DFT results

## W2YSi2C (P4/mmm, No. 123)
DFT (PBEsol) results
calculated energy gap: 0.00 eV

## Si3Ge (Fm-3m, No. 225), with the lattice vectors of Ga3Ge
SCAN+rVV10 results
calculated energy gap: 0.00 eV

## InB3As4 (P-4m2, No. 115)
r2SCAN meta-GGA results
V/N: 16.8 Å3/atom

## Yb2O2Se (P-3m1)
DFT (PBEsol) results
remark: doubtful
V/N: 16.4 Å3/atom
experimental value: volume = 16.41 Å³/atom (diffraction)

## ZrVBr6 (P-31m)
optPBE-vdW results
magnetic moment per atom: 0.00 Bohr magnetons per atom

## HfTi2In3 intermetallic (P-3m1, No. 164)
MS-B86bl results
DOS within ~0.2 eV of E_F: 0.852 states/eV per atom

## HgCd5SSe5 (R3, No. 146)
DFT (PBEsol) results
CBM effective mass: 0.04 m₀

## ScZn2SbS6 (R3)
DFT-LDA results
remark: doubtful: it includes the strain energy of another functional's geometry
enthalpy of formation: -0.83 eV per atom

## lanthanum scandium indium telluride (LaSc2In3Te6) (Cm, No. 8)
PET-OMat-S (machine-learned potential) results
enthalpy of formation: -0.91 eV per atom

## potassium zinc fluoride (K3ZnF6) (P-1, No. 2), biaxially strained by -1.5% in the (001) plane
HSE03 results
V/N: 16.6 Å3/atom

## PbCdPAs (R3m, No. 160)
DFT (PBEsol) results
remark: without LO-TO splitting
top zone-centre optical mode: 277 cm^-1

## strontium lead selenide (Sr3PbSe4) (Pmmm, No. 47)
r2SCAN meta-GGA results
remark: doubtful
CBM effective mass: 0.22 m₀

## strontium silver silicide (SrAgSi) (P6_3/mmc, No. 194)
r2SCAN meta-GGA results
electrical resistivity at 300 K: 30.2 μΩ-cm

## Al3GaSbAs3 (R3m, No. 160)
vdW-DF-cx results
CBM effective mass: 0.31 m₀

## Mo2ReS5Te (Cm, No. 8)
r2SCAN+D3(BJ) results
V/N: 19.0 Å3/atom

## MgHgS2 (P-4m2)
DD-r2SCANH results
calculated energy gap: 2.41 eV